Simulation summary

LDA run on copper zirconium chloride Cu2ZrCl6 (space group R-3, No. 148) finished: calculated band-gap energy = 1.6 eV
r²SCAN+D3(BJ) run on Mg2PN3 (space group Cmc21), -0.5% uniaxial strain along [001] finished: ε(0) = 9
r2SCAN run on Ca2Zn3La (space group P4/mmm) finished: volume = 25 Å^3/atom
LAK run on barium gold thallium oxide Ba2AuTlO4 (space group P4/mmm, No. 123) finished: calculated band-gap energy = 0.0 eV
PBEsol run on Bi2 Ge1 In2 (space group C2/m, No. 12), constrained to the In2SnBi2 lattice finished: mean nearest-neighbor separation = 3.068 Å, ⟨d⟩ from the Ge site to its 9 NNs = 3.284 Å
SevenNet-0 (machine-learned potential) run on NbNi4Ga intermetallic (space group C2/m, No. 12), (010) biaxial strain, ε = -1% finished: softest optical mode frequency at q = 0 (negative if unstable) = 105.9 cm^-1
LDA run on strontium cadmium oxide SrCdO2 (space group Pnma, No. 62) (remark: doubtful: it includes the strain energy of another functional's geometry) finished: enthalpy of formation = -2.2 eV per atom
PET-OMAD-S+D3(BJ) (machine-learned potential) run on strontium tantalum oxide SrTa2O6 (space group C2/m, No. 12), +1.2% shear deformation between [100] and [010] finished: strain energy per atom = 0.276 meV/atom, shearing stress = 0.513 GPa
HSE06 run on Cr2Ga intermetallic (space group I4/mmm, No. 139) finished: calculated band-gap energy = 0.0 eV
PBEsol run on Al1 B2 N3 (space group P3m1, No. 156), uniaxially strained by -0.5% along [11-20] finished: calculated band-gap energy = 2.8 eV
TM run on Be1 Cd1 Ge2 P4 (space group I-4, No. 82) finished: enthalpy of formation = -0.1 eV per atom
DD-RSH-CAM run on ordered Mg0.5Hg0.5O (space group R-3m, No. 166) finished: calculated direct gap E_g,dir = 4.846 eV
r2SCAN run on niobium oxide NbO (space group Pm-3m, No. 221), external pressure of 7.5 GPa finished: calculated band-gap energy = 0.0 eV [lab value: NbO (Pm-3m) at ambient pressure: band gap = 0 eV (a metal, no gap)]
PBEsol+SOC run on Ni8AgAu intermetallic (space group P2/m, No. 10) finished: magnetic moment = 0.5 μB/atom
PBEsol run on indium gallium aluminum nitride InGa3Al2N6 (space group Cm, No. 8) finished: volume = 12 Å^3/atom
LDA run on BaHgSn intermetallic (space group P-6m2, No. 187) finished: enthalpy of formation = -0.7 eV per atom
r2SCAN run on ordered Al1.5In0.5SiS (space group C2, No. 5) finished: volume = 23 Å^3/atom
MACE-MPA-0 (machine-learned potential) run on ordered Cd0.5Mg0.5S0.5Se0.5 (space group R3m, No. 160) finished: softest optical mode frequency at q = 0 (negative if unstable) = 28.87 cm^-1
PBEsol run on C3 Ge1 Si4 (space group Pmm2, No. 25), (001) biaxial strain, ε = +1% (remark: doubtful) finished: strain energy per atom = 2.242 meV/atom
r2SCAN run on sodium silver bromide NaAgBr2 (space group R-3m, No. 166) (remark: without LO-TO splitting) finished: highest Γ-point phonon frequency = 161 cm^-1
MS-B86bl run on zirconium tin sulfide ZrSn3S8 (space group R-3m, No. 166) finished: average electron effective mass = 0.46 mₑ
OFR2 run on MgZr2Ti intermetallic (space group P4/mmm, No. 123) finished: density of states within about 0.2 eV of the Fermi energy = 0.922 states/eV per atom
PBEsol0 run on ordered In0.2Ga0.8P0.2As0.8 (space group Cm, No. 8) finished: calculated band-gap energy = 2.0 eV
PBEsol run on O6 S1 Sb2 (space group C2/c, No. 15), (010) biaxial strain, ε = -1.5% finished: strain energy per atom = 1.395 meV/atom, avg. in-plane stress (+ = tension) = -1.146 GPa